triclinic AgPbVO4 (P-1) was studied in DFT-r2SCAN, where its G equals 8.2 GPa and its Young's modulus of elasticity equals 21 GPa.

Within DFT-r2SCAN, rhombohedral CsIO3 (R3m) is found to have a volume per atom of 20.6 Å3/atom. As measured, CsIO3 (R3m) has a volume of 20.37 Å³/atom (296 K, diffraction).

trigonal Hf2Ti3Os (P3_112) was studied in DFT-r2SCAN, where its volumetric mass density equals 10.71 g/cc, its decomposition energy (negative if stable) equals 129 meV per atom, its cohesion energy equals 5.98 eV/atom and its Fermi-level density of states equals 1.04 per eV per atom.

orthorhombic Cs4I3Br (Pmm2) was studied in DFT-HSE06, where its calculated minimum direct band gap equals 4.62 eV, its volumetric mass density equals 2.91 g/cc and its decomposition energy (negative if stable) equals 48 meV per atom.

Within DFT-r2SCAN, hexagonal CsGdPt4Ga2 (P-6m2) is found to have a magnetic moment per atom of 0.00 μB per atom.

orthorhombic BaNd2NiO5 (Immm) was studied in DFT-PBE, where its G equals 55 GPa and its Young's modulus of elasticity equals 143 GPa.

hexagonal Cs2Pd3Bi7 (P6mm) was studied in DFT-r2SCAN, where its magnetic moment per atom equals 0.00 μB per atom.

tetragonal TiGa2 (I4_1/amd) was studied in DFT-r2SCAN, where its volumetric mass density equals 6.74 g/cc, its decomposition energy (negative if stable) equals -25 meV per atom, its cohesion energy equals 3.94 eV/atom and its Fermi-level density of states equals 0.31 per eV per atom.

beta-Li3PO4 was studied in DFT-HSE06, where its volume per atom equals 9.6 Å3/atom. Experimentally, it has a volume of 9.72 Å³/atom (diffraction).

TaOsSi (Pnma) was studied in DFT-PBE, where its G equals 113 GPa and its Young's modulus of elasticity equals 297 GPa.

Within DFT-PBE, hexagonal Er3V2B10 (P6/mmm) is found to have a bulk modulus of 208 GPa.

tetragonal NaLaCo4P4 (P4/mmm) was studied in DFT-r2SCAN (remark: the magnetic order is undecided), where its magnetic moment per atom equals 0.24 μB per atom.

breathing pyrochlore LiInCr4O8 was studied in r2SCAN+U, where its E_f equals -2.31 eV/atom.

cubic ScMnBe4 (F-43m) was studied in DFT-r2SCAN, where its magnetic moment per atom equals 0.33 μB per atom.

Within r2SCAN+U, orthorhombic K2CuMnF6 (Fmmm) is found to have a volumetric mass density of 3.72 g/cc and a decomposition energy (negative if stable) of 2 meV per atom.

cubic TiMn (Pm-3m) was studied in DFT-r2SCAN, where its volumetric mass density equals 6.16 g/cc, its decomposition energy (negative if stable) equals -30 meV per atom, its cohesion energy equals 4.08 eV/atom and its Fermi-level density of states equals 0.89 per eV per atom.